{"compound": "Ag2CdI4", "space_group": "P-42m", "method": "PET-OMat-S (machine-learned potential)", "remark": "without LO-TO splitting", "highest-frequency Γ mode without LO–TO splitting [cm-1]": 132}
{"compound": "CsRbTl2Hg2S4", "space_group": "P2", "system": "under biaxial strain of -0.5% in the (001) plane", "method": "PBEsol", "remark": "without LO-TO splitting", "highest-frequency Γ mode without LO–TO splitting [cm-1]": 353}
{"compound": "MgGaAlSeSTe2", "space_group": "P1", "system": "under biaxial strain of +1.5% in the (010) plane", "method": "LDA", "calculated minimum direct energy gap [eV]": 1.709}
{"compound": "YCoSi", "space_group": "P4/nmm", "method": "r²SCAN+SOC", "density of electronic states g(E) within roughly 0.2 eV on either side of the Fermi level [states/eV per atom]": 0.574, "maximum local spin moment [μB]": 0.158, "maximum magnitude of the site-projected orbital moment [μB]": 0.003}
{"compound": "C", "space_group": "Fd-3m", "system": "+2.4% biaxial strain parallel to (110), zero out-of-plane strain", "method": "SCC-DFTB (tight binding)", "calculated minimum direct energy gap [eV]": 6.111, "experimental value": "unstrained C (Fd-3m): smallest direct gap 7.3 eV (ultraviolet reflectance with Kramers-Kronig analysis)"}
{"compound": "AlBNP", "space_group": "P3m1", "system": "under biaxial strain of +0.75% in the (0001) plane", "method": "GLLB-SC", "calculated minimum direct energy gap [eV]": 2.209}
{"compound": "NbPd4", "space_group": "I4/m", "system": "under biaxial strain of -1% in the (001) plane", "method": "r²SCAN", "ε_zz (z normal to the (001) plane) [%]": 1.350}
{"compound": "InAl2SbAs2", "space_group": "P3m1", "method": "PBEsol", "volume [Å3/atom]": 26.8}
{"compound": "V6Mo", "space_group": "R-3", "method": "PBEsol", "lowest Γ-point phonon frequency excluding acoustic modes (imaginary reported as negative) [cm-1]": 160.9}
{"compound": "AcScTeO6", "space_group": "P312", "system": "uniaxial ε_[0001] = +2%, ε_⊥ = 0", "method": "revTPSS", "calculated minimum direct energy gap [eV]": 3.102}
{"compound": "Al3PSb2", "space_group": "P3m1", "method": "OFR2", "formation energy per atom [eV/atom]": -0.29}
{"compound": "NbAs", "space_group": "I4_1md", "method": "LDA", "volume [Å3/atom]": 16.8, "experimental value": "volume 17.39 Å³/atom (diffraction)"}
{"compound": "ZrCu2Ge", "space_group": "Fm-3m", "method": "r²SCAN", "remark": "without LO-TO splitting", "highest-frequency Γ mode without LO–TO splitting [cm-1]": 194}
{"compound": "AgCuV2O4", "space_group": "P-6m2", "method": "HSE06", "remark": "doubtful: it relaxed to a cell whose proportions differ from the given one's by over 8%", "maximum local spin moment [μB]": 1.676}
{"compound": "Si3O4", "space_group": "P2_1/c", "method": "rVV10", "theoretical density [g/cm^3]": 3.424, "mean NN distance [Å]": 1.780, "lattice parameter a [Å]": 6.632, "unit-cell edge length b [Å]": 4.214, "c-axis lattice parameter [Å]": 5.145, "lattice parameter β (conventional cell) [°]": 90.78}
{"compound": "In2AlP3", "space_group": "P-3m1", "system": "-3% biaxial strain parallel to (0001), zero out-of-plane strain", "method": "PBEsol", "room-temperature resistivity [μΩ cm]": 31.3}
{"compound": "TaRuN2", "space_group": "Pmm2", "method": "HSE06", "volume [Å3/atom]": 11.1}
{"compound": "ordered Sc0.5Al0.5N", "space_group": "C2/m", "method": "PBEsol", "lowest Γ-point phonon frequency excluding acoustic modes (imaginary reported as negative) [cm-1]": 217.6, "lattice thermal conductivity (κ_xx + κ_yy + κ_zz)/3 at 300 K [W/(m·K)]": 12.77, "average lattice thermal conductivity of the isotopically pure crystal at 300 K [W/(m·K)]": 12.77}
{"compound": "Ti3SnN2", "space_group": "P6_3/mmc", "method": "rev-vdW-DF2", "remark": "doubtful: it includes the strain energy of another functional's geometry", "formation energy per atom [eV/atom]": -1.43}
{"compound": "Ge3C", "space_group": "P6_3mc", "method": "r²SCAN+rVV10", "density of electronic states g(E) within roughly 0.2 eV on either side of the Fermi level [states/eV per atom]": 0.132}
{"compound": "RuBiSe", "space_group": "P2_1/c", "method": "PBE0", "calculated E_gap [eV]": 1.51}
{"compound": "Ta5Ni2", "space_group": "I4/mmm", "method": "SevenNet-0 (machine-learned potential)", "arithmetic mean of the Voigt and Reuss shear moduli [GPa]": 35.00, "aggregate Young's modulus Y (VRH) [GPa]": 99.72, "C11 [GPa]": 271.2, "C12 [GPa]": 222.2, "C13 [GPa]": 196.3, "C33 [GPa]": 233.5}
{"compound": "CsLiZnSe2", "space_group": "I-4m2", "method": "LDA", "C33 [GPa]": 48.95, "C44 [GPa]": 24.98, "VRH Poisson's ratio": 0.228, "longitudinal wave velocity of the polycrystalline aggregate [km/s]": 3.619, "transverse elastic wave velocity in the polycrystal [km/s]": 2.148, "θ_D^el [K]": 246.2}
{"compound": "In2AlP2As", "space_group": "Cm", "system": "at 1.5 GPa", "method": "SevenNet-0+D3(BJ) (machine-learned potential)", "volume [Å3/atom]": 23.9}